According to DFT (r2SCAN), delta-AlO(OH) (#31) has a shear modulus of 147 GPa and an elastic modulus of 343 GPa. Measurements on it find a shear modulus of 145.2 GPa (single crystal, Brillouin scattering).

At the DFT (r2SCAN) level, Li2HfN2 (#186) shows a magnetic moment of 0.00 μ_B/atom.

According to r2SCAN+rVV10, Cu2CdSnTe4 (I-4) has a ΔEf of -0.24 eV/atom.

According to DFT (r2SCAN), CsRbPoF6 (#216) has a mean atomic volume of 21.7 Å³ per atom.